Q: What does PBEsol give for ordered Zn0.5Cd0.5Ge0.5Si0.5O3 (R3)?
A: The isotropic shear modulus μ (Hill approximation) is 58.22 GPa, the Hill-averaged Young's modulus is 156.6 GPa, the elastic stiffness constant C11 is 356.1 GPa, the elastic stiffness constant C12 is 153.9 GPa, the elastic stiffness constant C13 is 86.95 GPa and the elastic stiffness constant C33 is 218.1 GPa.

Q: What does PBE give for MgZn2Si3N6 (P31m)?
A: The isotropic shear modulus μ (Hill approximation) is 89.49 GPa, the Hill-averaged Young's modulus is 226.1 GPa, the largest normal-mode wavenumber at the simulation cell's Brillouin-zone center is 1001 1/cm and the formation energy referenced to the P3m1 phases of ZnSiN2 and MgSiN2 is -7.869 meV atom⁻¹.

Task: estimate the MACE-MPA-0 (machine-learned potential) result for PtCuSn2 (P-3m1).
Answer: isotropic shear modulus μ (Hill approximation) 23.46 GPa, Hill-averaged Young's modulus 64.32 GPa, elastic stiffness constant C11 105.3 GPa, elastic stiffness constant C12 74.93 GPa, elastic stiffness constant C13 55.75 GPa and elastic stiffness constant C33 170.7 GPa

Task: estimate the PET-OMat-S+D3(BJ) (machine-learned potential) result for In2Al3GaN6 (Cm).
Answer: isotropic shear modulus μ (Hill approximation) 89.42 GPa, Hill-averaged Young's modulus 227.6 GPa, largest normal-mode wavenumber at the simulation cell's Brillouin-zone center 736.2 1/cm, formation energy referenced to the Cm phases of InGa2N3 and InAl2N3 -0.208 meV atom⁻¹, polycrystalline Poisson's ratio ν (Hill average) 0.272 and H_V (empirical estimate) 13.50 GPa

Q: What does EAM (force field) give for PtNiCu2 (Pmm2)?
A: The isotropic shear modulus μ (Hill approximation) is 57.37 GPa, the Hill-averaged Young's modulus is 154.7 GPa, the polycrystalline Poisson's ratio ν (Hill average) is 0.349, the polycrystalline longitudinal sound velocity is 4.286 km s⁻¹, the shear sound speed (polycrystalline) is 2.066 km s⁻¹ and the θ_D from elastic constants is 304.0 K.

Q: What does PET-OMAD-S (machine-learned potential) give for ordered Zr0.5Ti0.5GeSi (F222)?
A: The isotropic shear modulus μ (Hill approximation) is 85.15 GPa and the Hill-averaged Young's modulus is 206.5 GPa.

Q: What does MACE-MPA-0+D3(BJ) (machine-learned potential) give for GaAl4As5 (I-4)?
A: The isotropic shear modulus μ (Hill approximation) is 35.49 GPa, the Hill-averaged Young's modulus is 93.72 GPa, the polycrystalline Poisson's ratio ν (Hill average) is 0.320, the H_V (empirical estimate) is 5.359 GPa, the polycrystalline longitudinal sound velocity is 5.777 km s⁻¹ and the shear sound speed (polycrystalline) is 2.971 km s⁻¹.

Q: What does PET-MAD-S 1.6 (machine-learned potential) give for InGaS3 (R32)?
A: The isotropic shear modulus μ (Hill approximation) is 26.38 GPa, the Hill-averaged Young's modulus is 71.93 GPa, the elastic stiffness constant C11 is 138.5 GPa, the elastic stiffness constant C12 is 81.36 GPa, the elastic stiffness constant C13 is 54.69 GPa and the elastic stiffness constant C33 is 135.8 GPa.

Q: What does MACE-MPA-0 (machine-learned potential) give for TiNbO4 (P-421m)?
A: The isotropic shear modulus μ (Hill approximation) is 73.95 GPa, the Hill-averaged Young's modulus is 197.0 GPa, the elastic stiffness constant C11 is 250.8 GPa, the elastic stiffness constant C12 is 170.7 GPa, the elastic stiffness constant C13 is 154.1 GPa and the elastic stiffness constant C33 is 300.8 GPa.

Q: What does LDA give for Bi2SSeTe (R3m)?
A: The isotropic shear modulus μ (Hill approximation) is 26.60 GPa, the Hill-averaged Young's modulus is 66.41 GPa, the elastic stiffness constant C11 is 97.01 GPa, the elastic stiffness constant C12 is 26.34 GPa and the elastic stiffness constant C13 is 28.86 GPa.

Task: estimate the MACE-MPA-0 (machine-learned potential) result for alpha-Al2O3 (R-3c).
Answer: isotropic shear modulus μ (Hill approximation) 143.8 GPa, Hill-averaged Young's modulus 357.5 GPa, elastic stiffness constant C11 446.9 GPa, elastic stiffness constant C12 154.6 GPa, elastic stiffness constant C13 112.4 GPa and elastic stiffness constant C33 437.3 GPa
In the lab, it shows a shear modulus of 163.2 GPa (295 K, Voigt-Reuss-Hill average of measured elastic constants), a Young's modulus of 390 GPa (α, ceramic), a C11 of 497.35 GPa (trigonal, single crystal, 300 K), a C12 of 163.6 GPa (α), a C13 of 115.5 GPa and a C33 of 499.11 GPa (trigonal, single crystal, 300 K).

Q: What does SevenNet-l3i5 (machine-learned potential) give for cubic SrTiO3?
A: The isotropic shear modulus μ (Hill approximation) is 99.72 GPa, the Hill-averaged Young's modulus is 249.1 GPa, the elastic stiffness constant C11 is 300.5 GPa, the elastic stiffness constant C12 is 97.94 GPa, the elastic stiffness constant C44 is 98.69 GPa and the polycrystalline Poisson's ratio ν (Hill average) is 0.249.
In the lab, it shows a shear modulus of 116.78 GPa (perovskite, cubic, 298 K, Hill average of single-crystal constants, ultrasonic pulse), a Young's modulus of 267 GPa, a C11 of 322 GPa (cubic perovskite, resonant ultrasound spectroscopy), a C12 of 104 GPa (cubic perovskite, resonant ultrasound spectroscopy), a C44 of 127 GPa (cubic) and a Poisson's ratio of 0.24.

Task: estimate the PBE result for ordered PbSe0.5S0.5 (P4/mmm).
Answer: isotropic shear modulus μ (Hill approximation) 27.87 GPa, Hill-averaged Young's modulus 70.32 GPa, formation energy referenced to the Fm-3m phases of PbS and PbSe 12.83 meV atom⁻¹, polycrystalline Poisson's ratio ν (Hill average) 0.262, polycrystalline longitudinal sound velocity 3.369 km s⁻¹ and shear sound speed (polycrystalline) 1.915 km s⁻¹

Task: estimate the PET-OMat-S (machine-learned potential) result for LiFe2ZnAs2 (Pmma).
Answer: isotropic shear modulus μ (Hill approximation) 46.14 GPa, Hill-averaged Young's modulus 119.2 GPa, polycrystalline Poisson's ratio ν (Hill average) 0.291, polycrystalline longitudinal sound velocity 4.947 km s⁻¹, shear sound speed (polycrystalline) 2.684 km s⁻¹ and θ_D from elastic constants 366.3 K

Task: estimate the MACE-MPA-0 (machine-learned potential) result for MnCoPd2 (Pmmm).
Answer: isotropic shear modulus μ (Hill approximation) 70.49 GPa, Hill-averaged Young's modulus 183.8 GPa, polycrystalline Poisson's ratio ν (Hill average) 0.303, polycrystalline longitudinal sound velocity 5.126 km s⁻¹, shear sound speed (polycrystalline) 2.723 km s⁻¹ and θ_D from elastic constants 373.5 K

Task: estimate the r2SCAN result for rock-salt CdO.
Answer: isotropic shear modulus μ (Hill approximation) 53.47 GPa, Hill-averaged Young's modulus 143.3 GPa, elastic stiffness constant C11 222.3 GPa, elastic stiffness constant C12 112.8 GPa, elastic stiffness constant C44 52.61 GPa and polycrystalline Poisson's ratio ν (Hill average) 0.340